DFT results

According to r2SCAN, RbNiSnO4 [P21/m] has a cell volume per atom of 15.2 Å^3/atom.
At the HSE06 level, Cs2GeF6 [Fm-3m] shows a calculated band gap of 8.62 eV.
At the r2SCAN level, SrPdSnGe2 [I4mm] shows a cell volume per atom of 22.6 Å^3/atom.
At the r2SCAN level, Cs2TlSrBr5 [P21/m] shows a cell volume per atom of 40.2 Å^3/atom.
According to HSE06, Ca3BiI3 [Pm-3m] has a calculated band gap of 1.99 eV.
According to r2SCAN, SmCd3 [R-3m] has an E_f of -0.30 eV per atom.
At the PBE level, BaCo2(AsO4)2 [P-1] shows a calculated density of 5.00 g/cm3, an E_compound − E_competing phases of 78 meV/atom and an atomization energy per atom of 4.73 eV per atom.
According to r²SCAN+U+rVV10, KMnCl3 [Imma] has a largest atomic magnetic moment of 4.46 μ_B, a μ0M of 0.00 T and an E(lowest non-FM order) − E(FM) of -38 meV per magnetic atom. In the lab, KMnCl3 (β, Pnma) shows an ordered moment of 3.78 μB (for Mn, spiral magnetic structure).
According to HSEsol, RbNa2Au3Bi2 [R-3m] has a cell volume per atom of 27.5 Å^3/atom.
At the r2SCAN level, Fe2O(PO4) [I41md] shows a cell volume per atom of 11.2 Å^3/atom. In experiments on Fe2O(PO4) (I41/amd), the volume is 11.08 Å³/atom (293 K, diffraction).
According to PBE, ZrB2 [Cmmm] (no spin) has a calculated density of 6.08 g/cm3, an atomization energy per atom of 7.20 eV per atom and a density of states at the Fermi level of 0.06 per eV per atom. As measured, ZrB2 (P6/mmm) has a density of 6.1 g/cm³ (theoretical density) and a cohesive energy of 484.15 kcal/mol, or 6.9983 eV per atom (derived from formation enthalpy at 298 K).
At the r²SCAN+rVV10 level, BaAl2SiS6 [Cc] shows a total magnetic moment per atom of 0.00 μB/atom.